First-principles data

Task: estimate the PET-OMAD-S (machine-learned potential) result for GaInAsSb in R3m, no. 160.
Answer: formation enthalpy -0.1 eV atom⁻¹

Task: estimate the PBE result for LiPS3 in C2/m.
Answer: cell length a 11.30 Å, b-axis length 7.167 Å, lattice parameter c 6.719 Å, density ρ 2.027 g/cm³, average nearest-neighbour interatomic distance 2.148 Å and β angle of the conventional unit cell 126.2 degrees
As measured, it has a = 11.116, b = 7.007, c = 6.525 Å (powder diffraction, on the paper's own axes).

Q: What does PBE+D3(BJ) give for Sb2Se2Te in R3m?
A: The average volume per atom is 28 A^3/atom.
Measurements on it find a volume of 28.79 Å³/atom (diffraction).

Q: What does rev-vdW-DF2 give for LiBr in I4/mmm, no. 139?
A: The calculated lowest direct bandgap is 4.689 eV.
Experimentally, LiBr (NaCl structure, Fm-3m) has a band gap of 7.6 eV.

Q: What does PBE give for a 2D form of InGaTe2 (remark: doubtful)?
A: The directionally averaged hole effective mass (harmonic mean) is 0.241 mₑ.

Q: What does vdW-DF-cx give for NiCuZn2 in Pmmm, no. 47 ((010) plane strained biaxially by +2.4%, remaining dimensions unchanged)?
A: The density of states within about 0.2 eV of the Fermi energy is 0.402 states/eV per atom, the average electron speed at the Fermi level is 6.732 10⁵ m/s, the strain-induced change in total energy is 12.42 meV/atom and the avg. in-plane stress (+ = tension) is 6.483 GPa.

Task: estimate the PET-OMat-S (machine-learned potential) result for SnPbSi2Ge4 in I-4, no. 82 (+2% (001) biaxial strain).
Answer: strain-induced change in total energy 5.662 meV/atom and avg. in-plane stress (+ = tension) 1.702 GPa

Q: What does PBEsol give for cubic SrZrO3?
A: The ν (Hill average) is 0.259, the longitudinal sound velocity vl (polycrystalline) is 7.373 km s⁻¹, the polycrystalline shear wave velocity is 4.205 km s⁻¹ and the ΘD (elastic) is 576.0 K.
When SrZrO3 (Pnma) is measured, the Poisson's ratio is 0.25.

Q: What does PBE give for CoAg2Cu in Ama2, no. 40 (+1% axial strain in the [010] direction)?
A: The net magnetization is 0.4 μ_B/atom.

Task: estimate the SevenNet-0 (machine-learned potential) result for a sheet of NbSSe (remark: without LO-TO splitting).
Answer: highest-frequency Γ mode without LO–TO splitting 324 cm^-1

Task: estimate the PBEsol result for NiCu3 in P-6m2.
Answer: cell length a 2.488 Å, lattice parameter c 8.215 Å, density ρ 9.401 g/cm³ and average nearest-neighbour interatomic distance 2.488 Å

Q: What does rev-vdW-DF2 give for cubic K3Bi (+1% axial strain in the [110] direction)?
A: The strain-induced change in total energy is 0.197 meV/atom and the uniaxial normal stress (compression negative) is 0.149 GPa.

Q: What does PBE give for LiNbF3 in P63/mmc, no. 194?
A: The average volume per atom is 19 A^3/atom.

Q: What does HSE06 give for 4H-SnS2 (-0.8% (0001) biaxial strain) (remark: doubtful: the step to a band edge, which was taken from another method's bands, may not hold here)?
A: The calculated bandgap is 2.0 eV.
Experimentally, unstrained SnS2 (4-layer polytype, P63mc) has a band gap of 2.22 eV (optical absorption).

Q: What does PBE give for fcc Cu?
A: The B0 is 139 GPa.
In the lab, Cu (Fm-3m) shows a bulk modulus of 131 GPa.

Task: estimate the LDA result for Nb2Mo3 in C2/m, no. 12 (+2% axial strain in the [100] direction).
Answer: calculated bandgap 0.0 eV